Calculated properties

Task: estimate the r2SCAN result for intermetallic WRh3 in Pm-3m, #221.
Answer: volume per atom 14 Å³/atom
Experimentally, WRh3 (P63/mmc) has a volume of 14.00 Å³/atom (diffraction).

Q: What does WC give for MgIr2Sn2 in P4/nmm (remark: doubtful: it includes the strain energy of another functional's geometry)?
A: The relative total energy (P-3m1 phase taken as zero) is 195.1 meV/atom.

Q: What does LC-ωPBE give for tin zinc selenide (SnZnSe2) in P3m1, #156?
A: The calculated energy gap is 4.9 eV.

Task: estimate the PET-OMAD-S+D3(BJ) (machine-learned potential) result for Ga7AlAs2Sb6 in Pm, #6.
Answer: volume per atom 26 Å³/atom

Task: estimate the r2SCAN result for intermetallic NbNi2 in Fd-3m, #227.
Answer: mean density of states in a window of roughly ±0.2 eV centred on E_F 1.661 states/eV per atom

Q: What does r2SCAN give for intermetallic FeCo3Pt3 in Cm, #8 (using the FeCo3Ni3 cell parameters)?
A: The mean density of states in a window of roughly ±0.2 eV centred on E_F is 0.676 states/eV per atom, the spin polarisation of the electronic states near the Fermi level is -52.83 % and the maximum local spin moment is 2.776 Bohr magnetons.

Q: What does r2SCAN give for calcium cobalt osmium oxide (Ca2CoOsO6) in I4/m, #87?
A: The mean density of states in a window of roughly ±0.2 eV centred on E_F is 0.408 states/eV per atom, the spin polarisation of the electronic states near the Fermi level is -20.59 % and the maximum local spin moment is 2.642 Bohr magnetons.

Task: estimate the WC result for magnesium zirconium sulfide (MgZrS2) in P63/mmc, #194.
Answer: directional harmonic mean hole mass ⟨1/m_h*⟩⁻¹ 0.400 m_0

Q: What does rVV10 give for C11H15CuCl2N2O2 in P1 (remark: doubtful: the cell isn't fully relaxed)?
A: The volume per atom is 10 Å³/atom.

Q: What does HSE06 give for indium aluminum phosphide (InAl3P4) in Amm2, #38 ((100) plane strained biaxially by +1%)?
A: The calculated E_g (direct) is 2.144 eV.

Q: What does PBEsol give for CsTl2NbSe4 in I-42m (on the lattice of CsTl2NbS4)?
A: The calculated energy gap is 1.6 eV.

Q: What does rev-vdW-DF2 give for GaIn3As2Sb2 in Pm, #6?
A: The ΔH_f is -0.1 eV per atom.

Task: estimate the PBEsol+SOC result for intermetallic Co3Mo2Al in P4/mmm, #123 (using the Ti3Mo2Al cell parameters).
Answer: calculated energy gap 0.0 eV

Q: What does MACE-MPA-0 (machine-learned potential) give for Ru6Cd5P in Immm (at 20 GPa)?
A: The volume per atom is 15 Å³/atom.

Q: What does HSE06+D3 give for osmium chloride (OsCl4) in Cmmm, #65 ((001) plane strained biaxially by +1%)?
A: The longest Cl–X distance (X = first-shell neighbor) is 2.376 Å and the relative change in the (001) interplanar spacing is -0.084 %.

Task: estimate the LDA result for Ge2Ga2S5 in P-3m1, #164 ((0001) plane strained biaxially by -3.6%).
Answer: volume per atom 17 Å³/atom

Task: estimate the PBEsol result for RaSrCaFeSe6 in F-43m, #216 (remark: without LO-TO splitting).
Answer: highest Γ-point phonon frequency 268 1/cm

Task: estimate the HSE06 result for barium cadmium copper phosphide (BaCdCu2P2) in P-3m1, #164.
Answer: calculated energy gap 0.0 eV

Q: What does MACE-MPA-0 (machine-learned potential) give for monoclinic BaBiO3 in C2/m (+1.5% uniaxial strain along [001])?
A: The strain energy E_s is 1.584 meV/atom and the applied uniaxial stress (σ > 0 for tension) is 1.980 GPa.

Task: estimate the PBEsol+DMFT result for intermetallic IrNi6Au in P4/mmm, #123.
Answer: maximum dynamically screened moment of a d shell in the paramagnetic state 0.345 Bohr magnetons, largest equal-time local magnetic moment of any d shell 1.055 Bohr magnetons and effective mass enhancement 1.802

Task: estimate the SCAN result for ScBiO4 in Cmmm.
Answer: ΔH_f -2.1 eV per atom

Task: estimate the vdW-DF2 result for Ti13Fe3 in Amm2.
Answer: calculated energy gap 0.0 eV

Task: estimate the PBEsol+SOC result for CmO2 in Fm-3m, #225 ((111) plane strained biaxially by -1%) (remark: doubtful).
Answer: calculated energy gap 0.0 eV

Task: estimate the HSE06 result for beryllium zinc sulfide (Be2Zn5S7) in R3m, #160 ((0001) plane strained biaxially by +3%).
Answer: calculated energy gap 3.6 eV

Task: estimate the r2SCAN result for intermetallic NbMoW5 in Cm, #8.
Answer: smallest first-neighbour distance of niobium 2.763 Å and longest Nb–X distance (X = first-shell neighbor) 2.781 Å

Q: What does PBEsol give for L21 TaCo2Al ((001) plane strained biaxially by +0.5%)?
A: The mean density of states in a window of roughly ±0.2 eV centred on E_F is 0.419 states/eV per atom, the mean magnitude of the group velocity on the Fermi surface is 2.910 10⁵ m/s, the spin polarisation of the electronic states near the Fermi level is 20.41 %, the maximum local spin moment is 0.976 Bohr magnetons, the strain energy E_s is 0.582 meV/atom and the average of the two in-plane principal stresses (tension taken as positive) is 1.609 GPa.
Experiment gives unstrained TaCo2Al (Fm-3m) an ordered moment of 0.75 μB (for Co).

Q: What does non-SCC DFTB+LJ (tight binding) give for C20H10N2 in P-1, #2 (at p = 6 GPa) (remark: doubtful)?
A: The electron effective mass is 7.43 m_0.

Q: What does rev-vdW-DF2 give for Ta2VSnSe8 in P3m1 (-1% uniaxial strain along [11-20])?
A: The volume per atom is 23 Å³/atom.

Task: estimate the r²SCAN+D3(BJ) result for Hf3ZrSe3Te5 in P3m1, #156 (at p = 1 GPa).
Answer: lattice parameter a 3.865 Å, unit-cell parameter c 25.75 Å, crystal density 7.486 g/cm^3, average nearest-neighbor distance ⟨d_NN⟩ 2.768 Å, smallest first-neighbour distance of tellurium 2.853 Å and longest Te–X distance (X = first-shell neighbor) 2.902 Å

Task: estimate the HSE06 result for Ga2AlB2P5 in R3m, #160 (+1% [0001] uniaxial strain).
Answer: calculated E_g (direct) 1.695 eV

Q: What does r2SCAN give for intermetallic Ta3Ru4Ti in I4/mmm, #139?
A: The crystal density is 13.42 g/cm^3, the average nearest-neighbor distance ⟨d_NN⟩ is 2.692 Å, the lattice parameter a is 4.325 Å, the unit-cell parameter c is 13.17 Å and the average distance from the Ta site to the atoms in its nearest-neighbour shell is 2.869 Å.

Q: What does PBEsol+D3 give for KZn4As3 in P4/mmm?
A: The ΔH_f is -0.3 eV per atom.